formula	space group	case	measured	theory	remark	result
tetragonal Ni5Cu4(0 0 1) slab	I4/mmm	3.5 Å film	-	PBEsol+DMFT	-	largest lasting moment of a d shell in the paramagnet 0.546 μB; largest instantaneous moment of a d shell 1.015 μB; mass enhancement of the quasiparticles 3.800
In3GaP4	Pmm2	neutral P interstitial, 32-atom cell	In0.75Ga0.25P (P63mc): band gap = 1.6 eV (nanostructure, 10 K, photoluminescence assigned to band-to-band emission)	LDA	doubtful	computed widest gap near the Fermi level 0.239 eV